1. cubic GaSb, +2.4% equibiaxial strain in (111), other strain components zero: SCAN0 (remark: doubtful) calculated band gap 0.83 eV [measured: unstrained GaSb (zinc blende, F-43m): band gap = 0.72 eV (300 K, optical absorption)]
2. TiWN2 (titanium tungsten nitride) (P-6m2, #187): vdW-DF3-opt1 (remark: doubtful: it includes the strain energy of another functional's geometry) heat of formation -1.06 eV/atom